1. rhombohedral perovskite lanthanum aluminate: DFT-PBE calculated band gap 4.04 eV; vs experimental value: band gap 5.6 eV (single crystal, optical measurement)
2. LiFe6Ge4 (R-3m): DFT-PBEsol lattice constant a 4.961 Å, lattice constant c 19.15 Å, density 7.720 g/cm³, mean distance to the nearest neighbour 2.424 Å, shortest distance between two atoms 2.409 Å; vs experimental value: a = 5.045, c = 19.66 Å (rhombohedral, hexagonal axes); LiFe6Ge4 (monoclinic, C2/m): density 7.1 g/cm³ (directly measured, not X-ray density)